Computed values

r²SCAN predicts that titanium antimonide (Ti₃Sb) in I4/mcm, tetragonal has an average volume per atom of 18.2 Å³ per atom. Measurements on Ti3Sb (Pm-3n) find a volume of 17.76 Å³/atom (diffraction).
r²SCAN+rVV10 predicts that CuSiAsS in R3m, rhombohedral has an average volume per atom of 18.8 Å³ per atom.
r²SCAN gives orthorhombic perovskite CaRuO₃ an average volume per atom of 11.3 Å³ per atom. Measurements on it find a volume of 11.29 Å³/atom (diffraction).
r²SCAN+rVV10 predicts that lithium zinc tin selenide (Li₂ZnSnSe₄) in Pc, monoclinic has an average volume per atom of 24.4 Å³ per atom. In experiments on it, the volume is 24.45 Å³/atom (296 K, diffraction).
r²SCAN+rVV10 predicts that copper zinc aluminum selenide (CuZn₂AlSe₄) in I4̄2m, tetragonal has an average volume per atom of 21.9 Å³ per atom.
r²SCAN gives Ca2Ge3O8 in C2/m an average volume per atom of 11.7 Å³ per atom.
r²SCAN+U+rVV10 gives ilmenite-type TiSnO₃ an average volume per atom of 15.2 Å³ per atom.
r²SCAN+U gives beta-K₂CrO₄ (NSP calculation) an average volume per atom of 16.5 Å³ per atom. As measured, K2CrO4 (Pnma) has a volume of 16.84 Å³/atom (diffraction).
vdW-DF3-opt2 gives indium telluride (In₃Te₂) in R3̄m, rhombohedral an average volume per atom of 30.9 Å³ per atom.
r²SCANh gives Ag₂HgGeSe₃S in Cm, monoclinic an average volume per atom of 25.5 Å³ per atom.
r²SCAN predicts that intermetallic Dy₃NiSn₃ in C2/m, monoclinic has an average volume per atom of 24.3 Å³ per atom.
r²SCAN+U predicts that zinc vanadium oxide (Zn₂VO₄) in Imma, orthorhombic has an average volume per atom of 10.6 Å³ per atom.
r²SCAN gives strontium gallium tantalum oxide (Sr₂GaTaO₆) in P4/mcc, tetragonal an average volume per atom of 12.3 Å³ per atom. As measured, Sr2GaTaO6 (I4/m) has a volume of 12.27 Å³/atom (298 K, diffraction).
r²SCAN gives intermetallic Sc₂Rh₃Au₃ in Pmmm, orthorhombic an average volume per atom of 16.1 Å³ per atom.
r²SCAN+rVV10 predicts that actinium nitride (AcN) in P6₃mc, hexagonal has an average volume per atom of 24.6 Å³ per atom.
r²SCAN+rVV10 gives Sr2CuGeSi2 in Fmmm an average volume per atom of 22.7 Å³ per atom.
HSE06 gives MgZn4O5 in Cm an average volume per atom of 11.9 Å³ per atom.
r²SCAN predicts that intermetallic Mn₅Co₃ in Cmmm, orthorhombic has an average volume per atom of 12.2 Å³ per atom.
HSE06 predicts that CsPt2S3 in R-3m has an average volume per atom of 26.1 Å³ per atom.
r²SCAN gives HgBeSi₂N₄ in I4̄, tetragonal an average volume per atom of 10.3 Å³ per atom.
r²SCAN+rVV10 predicts that K2MnBr5 in I4mm has an average volume per atom of 32.8 Å³ per atom.
r²SCAN predicts that LaPdSiH in P6̄m2, hexagonal has an average volume per atom of 16.8 Å³ per atom.
r²SCAN predicts that intermetallic CaDy₄Zn₅ in P4/mmm, tetragonal has an average volume per atom of 22.6 Å³ per atom.
PBE0 gives barium hafnium oxide (Ba₆HfO₈) in Fm3̄m, cubic an average volume per atom of 20.7 Å³ per atom.
r²SCAN predicts that intermetallic Co₂Ir in Cmcm, orthorhombic has an average volume per atom of 12.3 Å³ per atom.
r²SCAN gives indium selenide (In₃Se₂) in R3̄m, rhombohedral an average volume per atom of 27.0 Å³ per atom.
PBEsol gives intermetallic Ba₂Pd in Pnma, orthorhombic an average volume per atom of 35.0 Å³ per atom.
r²SCAN gives magnesium palladium phosphide (Mg₂Pd₆P) in Immm, orthorhombic an average volume per atom of 16.0 Å³ per atom.
r²SCAN gives HoPtSn in P-62m an average volume per atom of 21.3 Å³ per atom. Measurements on HoPtSn (P-62m) find a volume of 21.00 Å³/atom (diffraction).
HSE06 gives silver cadmium aluminum selenide (AgCd₂AlSe₄) in I4̄2m, tetragonal an average volume per atom of 26.9 Å³ per atom.
HSE06 predicts that wurtzite-stannite Cu₂HgGeS₄ in Pmn2₁, orthorhombic has an average volume per atom of 20.2 Å³ per atom. When Cu2HgGeS4 (I-42m) is measured, the volume is 19.84 Å³/atom (diffraction).
r²SCANh predicts that bismuth molybdenum oxide (Bi₁₄MoO₂₄) in P1, triclinic has an average volume per atom of 17.0 Å³ per atom.